Calculated properties

With r²SCAN0, we obtain for a (010) slab of monoclinic Na$_{2}$LiRh$_{3}$O$_{6}$ (C2/m) (9.4 Å thick) an ionization potential (IP) of 4.70 eV. With r2SCAN, we obtain for the (100) surface of Ta2O5 (Cmmm) (3.9 Å film) an ionization potential (IP) of 7.08 eV. Calculations on a (11$\bar{2}$0) slab of trigonal PbSiGe$_{2}$ (P3m1) (10.4 Å thick) with LDA yield an ionization potential (IP) of 4.82 eV. With r²SCAN+rVV10, we obtain for a (010) slab of monoclinic RuAs$_{4}$ (P2$_{1}$/c) (10.2 Å thick) an ionization potential (IP) of 4.98 eV. Calculations on a 2D sheet of rhombohedral CdCl$_{2}$ (R$\bar{3}$m) (2 layers thick) with r²SCAN+D3(BJ) yield an ionization potential (IP) of 8.36 eV. With PBE+D3(BJ), we obtain for a (010) slab of orthorhombic Ba$_{2}$Sn (Pnma) (11.1 Å thick) an ionization potential (IP) of 2.44 eV. Calculations on a (11$\bar{2}$0) slab of rhombohedral In$_{2}$Ga$_{2}$PAs$_{3}$ (R3m) (4.1 Å thick) with LDA yield an ionization potential (IP) of 5.45 eV. With HSE06@PBE, we obtain for a 2D sheet of monoclinic Mo$_{2}$S$_{3}$Se (Pm) (layer number N = 1) (remark: doubtful) an ionization potential (IP) of 5.67 eV. Calculations on a (010) slab of orthorhombic InI (Cmcm) (6.2 Å thick) with r2SCAN yield an ionization potential (IP) of 5.05 eV. With PBE, we obtain for the (111) surface of Cu2O (Pn-3m) (5.0 Å film) an ionization potential (IP) of 5.23 eV. In experiments on the (111) surface of Cu2O (Pn-3m), the ionisation energy is 5.78 eV ((111) face, 90 K, 6 eV laser photoemission). Calculations on a (110) slab of monoclinic K$_{3}$GaP$_{2}$ (C2/c) (14.6 Å thick) with PBE yield an ionization potential (IP) of 3.45 eV. With PBEsol+D3(BJ), we obtain for a 2D sheet of Ga$_{2}$TeSe (remark: doubtful) an ionization potential (IP) of 4.98 eV. Calculations on a (10$\bar{1}$0) slab of wurtzite MgTe (4.0 Å thick) with HSE06@PBE yield an ionization potential (IP) of 6.32 eV. Calculations on a (010) surface slab of AlBN$_{2}$ (around 10 Å in thickness, indices relative to the ordered structure's axes) with PBE+D4 yield an ionization potential (IP) of 5.23 eV. With PBE+rVV10L, we obtain for a 2D sheet of Hf$_{2}$ZrS$_{4}$Te$_{2}$ an ionization potential (IP) of 5.61 eV. With PBEsol, we obtain for a (11$\bar{2}$0) slab of trigonal Ga$_{2}$AlPAs$_{2}$ (P3m1) (4.0 Å thick) an ionization potential (IP) of 5.51 eV. With r²SCAN+D3(BJ), we obtain for a sheet of WMoSe4 (Cm) (2 layers) (remark: doubtful) an ionization potential (IP) of 5.27 eV. With r2SCAN, we obtain for a (110) slab of rutile GeO$_{2}$ (15.6 Å thick) an ionization potential (IP) of 8.15 eV. With HSE06, we obtain for a 2D sheet of orthorhombic WMoO$_{6}$ (Amm2) (layer number N = 1) (remark: doubtful) an ionization potential (IP) of 9.66 eV. With LDA, we obtain for the (001) surface of AlPO4 (P21) (4.5 Å film) an ionization potential (IP) of 8.57 eV. Calculations on a (11$\bar{2}$0) slab of rhombohedral RbLaF$_{4}$ (R$\bar{3}$m) (6.2 Å thick) with LDA yield an ionization potential (IP) of 7.12 eV. With PBE, we obtain for a (010) slab of orthorhombic Zn$_{2}$SSe (Pmc2$_{1}$) (20.5 Å thick) an ionization potential (IP) of 5.71 eV. With r2SCAN, we obtain for a (0001) slab of beta-Si$_{3}$N$_{4}$ (P6$_{3}$/m) (7.3 Å thick) an ionization potential (IP) of 6.01 eV. With PBEsol, we obtain for a (110) slab of cubic Ba$_{2}$ZnMoO$_{6}$ (Fm$\bar{3}$m) (8.7 Å thick) an ionization potential (IP) of 5.16 eV. With PBE, we obtain for a (11$\bar{2}$0) slab of trigonal Ca$_{2}$Zn$_{2}$S$_{3}$Se (P3m1) (6.3 Å thick) an ionization potential (IP) of 5.21 eV. With PBE, we obtain for a (110) surface slab of BSb (with a thickness of about 8 Å) an ionization potential (IP) of 4.79 eV. Calculations on a 2D sheet of rhombohedral BiSbTe$_{3}$ (R3m) (2 layers thick) with PBEsol+D3(BJ) (remark: doubtful) yield an ionization potential (IP) of 4.91 eV. With r2SCAN, we obtain for a sheet of Hf2Zr3S10 an ionization potential (IP) of 6.78 eV. Calculations on a (110) surface slab of KCl (thickness ~11 Å, Na replacing the outermost K atoms) with r2SCAN yield an ionization potential (IP) of 6.61 eV. With LDA, we obtain for a (11$\bar{2}$0) slab of wurtzite ZnSe (P6$_{3}$mc) (6.1 Å thick) an ionization potential (IP) of 5.95 eV. In experiments on ZnSe (F-43m), the ionisation energy is 6.82 eV (vacuum-cleaved surface). With PBEsol, we obtain for a (11$\bar{2}$0) slab of rhombohedral Zr$_{2}$Pt$_{2}$GeSi (R3m) (8.7 Å thick) an ionization potential (IP) of 3.62 eV. Calculations on a (11$\bar{2}$0) slab of trigonal GeSi$_{3}$ (P3m1) (3.8 Å layer with hydrogen surface passivation) with LDA yield an ionization potential (IP) of 5.72 eV.